DFT results

## ZrAs2Se5 (P-6m2, No. 187)
r²SCAN+rVV10 results
magnetization M: 0.00 μB per atom

## Ta2MnB2 (P4/mbm)
r2SCAN results
ΔE_f: -0.70 eV/atom

## Cs2TlMnBr3Cl3 (I4/mmm, No. 139)
HSE06 results
calculated VBM–CBM gap: 1.39 eV

## Al3Si4Sb3 (R-3m, No. 166)
r²SCAN+rVV10 results
V/N: 24.0 Å³ per atom

## ZnInPTe (R3m, No. 160)
r²SCAN+rVV10 results
ΔE_f: -0.44 eV/atom

## NiMn2O4 (P4122, No. 91)
r²SCAN+U results
ΔE_f: -1.81 eV/atom

## CHPNF5 (Pnma, No. 62)
GW (G₀W₀@r²SCAN) results
calculated VBM–CBM gap: 12.86 eV

## Co4Ni4Pd (I4/mmm, No. 139)
r2SCAN results
largest atom-resolved magnetic moment: 2.01 Bohr magnetons
magnetic polarization J: 1.22 T
modulus of the electron spin polarization P(E_F): 71 %
energy advantage of parallel spin alignment over the best alternative arrangement: 103 meV per magnetic atom

## Au3TaSe4 (P-43m, No. 215)
r²SCAN+rVV10 results
bulk modulus B_0: 35 GPa

## TiGe3N5 (Pnma, No. 62)
r²SCAN+rVV10 results
density ρ: 4.29 g/cm3
energy above the convex hull of competing phases: 95 meV per atom
atomisation energy per atom: 5.10 eV/atom

## ordered Cs0.125K0.75Na0.125Ge0.5Si0.5 (Pbca, No. 61)
r2SCAN results
calculated VBM–CBM gap: 2.05 eV

## Ba2NiGe2P5 (P-1, No. 2)
r2SCAN results
remark: the magnetic order is undecided
largest atom-resolved magnetic moment: 0.49 Bohr magnetons
magnetic polarization J: 0.00 T
modulus of the electron spin polarization P(E_F): 0.00 %
energy advantage of parallel spin alignment over the best alternative arrangement: 0.0 meV per magnetic atom

## CsIn4Bi3 (R-3c)
r²SCAN+rVV10 results
density ρ: 6.62 g/cm3
energy above the convex hull of competing phases: 47 meV per atom
atomisation energy per atom: 2.55 eV/atom
density of states at the Fermi level: 0.01 per eV per atom

## Li2InBi (Fm-3m, No. 225)
r²SCAN+rVV10 results
density ρ: 6.46 g/cm3
energy above the convex hull of competing phases: 33 meV per atom
atomisation energy per atom: 2.50 eV/atom
density of states at the Fermi level: 0.05 per eV per atom

## Zr6TaNb2C2N7 (R-3m)
r2SCAN results
ΔE_f: -1.58 eV/atom

## SrSc3As3 (Cmcm, No. 63)
r2SCAN results
remark: the magnetic order is undecided
magnetization M: 0.20 μB per atom

## Mn5O8 (P4332, No. 212)
r²SCAN+U results
V/N: 11.1 Å³ per atom
lab value: Mn5O8 (C2/m): volume = 10.42 Å³/atom (diffraction)

## AlGeBi (P2/m, No. 10)
r²SCAN+rVV10 results
density ρ: 6.53 g/cm3
energy above the convex hull of competing phases: 58 meV per atom
atomisation energy per atom: 3.39 eV/atom
density of states at the Fermi level: 0.08 per eV per atom

## Al2MoO6 (P42/mnm, No. 136)
r2SCAN results
V/N: 9.6 Å³ per atom

## MgSn2Sb2 (R-3m, No. 166)
r²SCAN with spin-orbit coupling results
E_inv (r2SCAN, negative for inverted bands): -0.37 eV

## As4Te4 (P21/c, No. 14)
r²SCAN+rVV10 results
V/N: 30.3 Å³ per atom

## Rb2PdCr2Te2Se2 (Fmm2, No. 42)
r²SCAN+rVV10 results
bulk modulus B_0: 22 GPa

## LaBiPdS5 (Pmc21, No. 26)
r²SCAN+rVV10 results
ΔE_f: -0.99 eV/atom

## Pt3AlO2 (P-3m1, No. 164), compare: mixture
BEEF-vdW against the same mixture relaxed again results
BEEF-vdW energy relative to the mixture of competing phases: 33 meV per atom